According to r²SCAN, Sr2PtHg in R3m (remark: doubtful) has a mean Fermi velocity ⟨v$_F$⟩ of 5.282 10⁵ m/s. According to rev-vdW-DF2, TiAl3-type InPd$_3$ has an electronic density of states near the Fermi level (within about 0.2 eV) of 0.458 states/eV per atom and a mean Fermi velocity ⟨v$_F$⟩ of 5.764 10⁵ m/s. According to MS-PBEl, CoPtNi3Al3 in P4mm has a ΔE$_f$ of -0.54 eV atom⁻¹. At the SCAN level, ZnPbSe$_2$ in #123 shows a computed band gap of 0.00 eV. At the HSE level, orthorhombic GeS in #62 shows a computed smallest direct gap of 1.726 eV and a median optical excitation energy of 4.922 eV. Measurements on GeS (Pnma) find a smallest direct gap of 1.59 eV (single crystal, 295 K, photoreflectance). At the BEEF-vdW level, CrS in #194 ((0001) biaxial strain, ε = +2.4%) shows an electronic density of states near the Fermi level (within about 0.2 eV) of 1.036 states/eV per atom, a mean Fermi velocity ⟨v$_F$⟩ of 2.425 10⁵ m/s, a largest local magnetic moment (spin contribution) of 3.017 μ_B, a MAE (positive for easy axis) of -0.008 meV/atom, a K$_{MCA}$ (> 0 for an easy axis) of -0.088 MJ/m³ and an orbital part of the moment on the most strongly magnetic element of -0.021 μ_B. Measurements on unstrained CrS (C2/c) find an ordered moment of 3.4 μB (for Cr, 77 K). According to PET-OMAD-S (machine-learned potential), Zr2TiCN2 in P3m1 (+1.2% shear strain between [0001] and [1-100]) has an E$_{strain}$ of 0.953 meV/atom and a shear stress component of 2.213 GPa. According to PET-OMat-S (machine-learned potential), Co$_8$Fe in #139 has a volume per atom of 11.0 Å³ per atom. At the mBJ level, Cs2YBiS4 in P2/m shows a directional harmonic mean hole mass ⟨1/m$_h$*⟩⁻¹ of 0.631 m_0. At the r²SCAN level, L10 RhV shows a volume per atom of 13.4 Å³ per atom. When RhV (P4/mmm) is measured, the volume is 13.58 Å³/atom (diffraction). According to mBEEF, As$_2$O$_3$ in #186 (at 12 GPa) has an energy at which optical absorption first reaches 10 per micrometre of 2.858 eV, a reflectance R at λ = 589 nm of 26.97 %, a refractive index at a wavelength of 589 nm of 3.151, a k at 589 nm of 0.168, a refractive index at a wavelength of 193 nm of 2.250 and a k at 193 nm of 2.090. In experiments on As2O3 (cubic (arsenolite), Fd-3m) at ambient pressure, the refractive index is 1.755 (single crystal, at 589 nm). At the GGA-PBEsol level, CdHgS$_2$ in #160 shows a D$_{calc}$ of 6.223 g/cm^3, an average nearest-neighbor distance of 2.534 Å, a cell length a of 4.148 Å, a c-axis length of 20.26 Å and a ⟨d$_{NN}$⟩ (Cd site, 4-fold coordination) of 2.530 Å. According to AM05, V2P in Pnma has an electronic density of states near the Fermi level (within about 0.4 eV) of 0.814 states/eV per atom. At the MACE-MPA-0 (machine-learned potential) level, FeCoSi in Pnma (-1.2% biaxial strain in the (010) plane) shows an E$_{strain}$ of 3.382 meV/atom and an average in-plane stress (tensile positive) of -4.276 GPa. According to r²SCAN+D3(BJ), Al$_2$H$_2$FBr$_3$ in #156 has an electron effective mass of 0.70 m_0. According to r²SCAN, tetragonal NbYO$_4$ in #88 ((001) biaxial strain, ε = +1%) has a computed smallest direct gap of 4.443 eV. In the lab, unstrained NbYO4 (C2/c) shows a band gap of 4.4 eV (transmittance).